First-principles data

compound; symmetry; case; functional; result; expt.
monoclinic AgNCO; Pm; -; GW (G₀W₀@HSE06); "calculated min. direct gap 3.712 eV; median energy of optical transitions 7.548 eV"; -
monoclinic Zn2PtPd2O8; C2/m; -; DFT-HSE06; "calculated min. direct gap 2.620 eV; median energy of optical transitions 5.800 eV"; -
trigonal Zn3MgSeTe3; P3m1; -; DFT-HSE06; "calculated min. direct gap 1.609 eV; directional harmonic mean hole mass ⟨1/mh*⟩⁻¹ 0.317 m_0"; -
monoclinic Zr3PbBa2O9; C2; -; ωB97X; calculated min. direct gap 10.29 eV; -
trigonal RhSrO6Br; P312; -; M11-L; calculated min. direct gap 2.002 eV; -
trigonal Cd3SiS2F6; P-3m1; in the Hg3SiS2F6 lattice; DD-r2SCANH; calculated min. direct gap 5.651 eV; -
trigonal Sn2TiHfS8; P3m1; -; HSE12; calculated min. direct gap 1.773 eV; -
rhombohedral MgBaSeSO8; R3; at a pressure of 2.5 GPa; MS0; calculated min. direct gap 5.307 eV; -
monoclinic SrBaGe2Se4; P2/m; -; GLLB-SC; calculated min. direct gap 2.236 eV; -
stannite-type ZnCu2GeTe4; -; +1% equibiaxial strain in (110); DFT-HSE06; calculated min. direct gap 0.406 eV; -
monoclinic C3H2F6O4S2; P21; at a pressure of 2 GPa; EV93; calculated min. direct gap 5.720 eV; -
rhombohedral AlGaO3; R3m; -; DFT (LDA); calculated min. direct gap 3.059 eV; AlGaO3 (alloy, R-3c): band gap 6.45 eV (film, XPS energy-loss onset)
orthorhombic BiAuCs2; Cmcm; +1.5% equibiaxial strain in (100); DFT-r2SCAN; calculated min. direct gap 1.046 eV; -
orthorhombic strontium peroxide (SrO2); Pnma; -; DD-r2SCANH; calculated min. direct gap 6.752 eV; -
P; R-3m; +1.2% uniaxial strain along [0001]; PBE0; calculated min. direct gap 4.818 eV; unstrained P (black phosphorus (orthorhombic), Cmce): band gap 0.33 eV (4.4 K, scanning tunneling spectroscopy)
trigonal selenium; -; [11-20]–[0001] shear strain: +3%; HSE06+D3; "calculated min. direct gap 2.324 eV; directional harmonic mean hole mass ⟨1/mh*⟩⁻¹ 0.479 m_0; median energy of optical transitions 4.979 eV; E(ε) − E(0) 0.999 meV per atom; tangential stress 0.368 GPa"; "unstrained Se (P3221): smallest direct gap 1.95 eV (at an unstated temperature); unstrained Se (trigonal, P3121): hole mass 1.4 m_e (density-of-states)"